According to r²SCAN, Fe1 Ge1 K2 Te4 (C2) has a largest atomic moment of 3.42 μB, a magnetisation of 0.16 T and a lead of parallel spins over the best other order of 0.3 meV per magnetic atom.

At the HSE06 level, silver tetraiodomercurate (Ag$_{2}$HgI$_{4}$) (I$\bar{4}$) shows a calculated least direct gap of 2.20 eV. In experiments on Ag2HgI4 (I-4), the band gap is 2.45 eV (nanostructure, diffuse reflectance).

According to r²SCAN, UON (F-43m) has a volume of 12.6 Å³ per atom.

According to r²SCAN, Ni1 O4 Os1 (Cmmm) has a formation energy of -1.17 eV per atom.